Calculated properties

The (001) surface plane of rutile magnesium fluoride (13.8 Å film) was studied in PBEsol, where its electron affinity equals 1.7 eV. Within r²SCAN, β-sodium disulfide (P63/mmc) is found to have a volume of 22 Å³ per atom. Measurements on NaS (R-3m) find a volume of 26.23 Å³/atom (diffraction). Within r²SCAN, the (100) surface plane of ZrAu2 (I4/mmm) (3.5 Å film) is found to have a work function of 4.7 eV. A sheet of TaOI2 was studied in r²SCAN, where its ionization potential equals 5.3 eV. Within r²SCAN, the (010) surface plane of Zr3S (Cmcm) (10.0 Å film) is found to have a surface energy of 1.9 J/m². LaAgAl4Ge2 (R-3m) was studied in PBEsol, where its density of states within about 0.4 eV of the Fermi level equals 0.269 states/eV per atom. BaSnS3 (Pnma) was studied in PBEsol, where its calculated band gap equals 0.8 eV. A neutral Zn-on-Cu antisite in Cu2ZnO4 (C2/c) (28-atom cell) was studied in TPSS (remark: doubtful), where its calculated widest gap near the Fermi level equals 0.211 eV.